First-principles data

[HISS] eta-Sn4Au [No. 68]: V/N = 25.0 A^3/atom [experiment: Sn4Au (Aea2): volume 24.84 Å³/atom (diffraction)]
[DFT (PBEsol)] Si2CSn [No. 42]: V/N = 18.5 A^3/atom
[DFT (PBEsol)] GaZnZrCa [No. 216]: V/N = 20.0 A^3/atom
[hybrid DFT (HSE06)] LiYSrSe3 [No. 63]: V/N = 25.1 A^3/atom
[DFT (r2SCAN)] VPdNi [P-6m2]: V/N = 12.8 A^3/atom
[DFT (r2SCAN)] BiLiNa3Cs2As [No. 6]: V/N = 35.8 A^3/atom
[vdW-DF3-opt1] Cu3RhHf2 [No. 99], P = 16 GPa: V/N = 13.8 A^3/atom
[DFT (PBEsol)] CuPt-ordered InAlP2 [R3m], -2% biaxial strain in the (0001) plane: V/N = 22.2 A^3/atom
[HISS] NbLi3Se2Te2 [No. 35]: V/N = 33.8 A^3/atom
[DFT-LDA] Al5N4P [I-4m2]: V/N = 11.7 A^3/atom
[DFT (r2SCAN)] Zr4Hf [No. 71], (010) biaxial strain, ε = -2%: V/N = 22.3 A^3/atom
[DFT (r2SCAN)] Zr2HfC [No. 15]: V/N = 18.9 A^3/atom